First-principles data

Mn2RhSe4 (C2/m) | HSE | calculated band gap 0.00 eV
weberite-type Na2O7Te2 | HSE | calculated band gap 2.75 eV
trigonal lead metaantimonate (#162) | HSE | calculated band gap 3.32 eV; vs observed: optical gap 3.54 eV (taking the edge as indirect, at an unstated temperature, by diffuse reflectance, on a powder)
orthorhombic AgKNd2S4 (#63) | HSE (remark: 4f levels left out) | calculated band gap 2.09 eV
monoclinic Cs12Hg11Sb12Se36Sr (#8) | HSE | calculated band gap 1.95 eV
cubic zirconium orthosilicate (#216) | HSE | calculated band gap 6.38 eV; vs observed: ZrSiO4 (phase not stated): band gap 6.5 eV (approximate)
monoclinic O8TiW2 (#15) | HSE | calculated band gap 3.99 eV
SbAs3Se6 (P-1) | G0W0 with spin-orbit coupling | calculated band gap 2.02 eV
Pb23TiSn8Te32 (Cm) | HSE | calculated band gap 0.34 eV
monoclinic Mg8SSb15Sn8 (#5) | HSEsol | calculated band gap 0.00 eV
tetragonal cuprous aluminum chloride (#112) | TASK | calculated band gap 4.33 eV; vs observed: optical gap 4.39 eV (powder, diffuse reflectance)
orthorhombic GaO6Y3 (#36) | HSE | calculated band gap 5.44 eV; vs observed: band gap 5.49 eV (powder, UV-visible absorption)